## tetragonal zirconia, +1% uniaxial strain parallel to [110]
PET-OMat-S (machine-learned potential) results
minimum optical phonon frequency ω_min at the Γ point (imaginary modes negative): 82.19 cm^-1

## MgSiO3 (R3c), -0.8% uniaxial strain along [1-100]
DFT-PBEsol results
remark: without LO-TO splitting
maximum zone-center phonon frequency (no LO-TO splitting): 835 cm^-1
measured: unstrained MgSiO3 (R-3): highest zone-centre phonon 802 cm⁻¹ (powder, 293 K, Raman spectroscopy)

## HfSSe (P3m1, no. 156), -0.5% biaxial strain parallel to (0001)
PBE+D3(BJ) results
lattice parameter a: 3.638 Å
cell parameter along the c axis: 5.936 Å
ρ_calc: 7.067 g/cm3
average nearest-neighbor distance: 2.575 Å
minimum distance from Se to its nearest neighbors: 2.664 Å
longest center-to-vertex distance in the Se coordination polyhedron: 2.664 Å

## CuGaSiO4 (Cc, no. 9), +3% biaxial strain parallel to (001)
optB88-vdW results
hole effective mass (harmonic mean over directions): 2.883 m0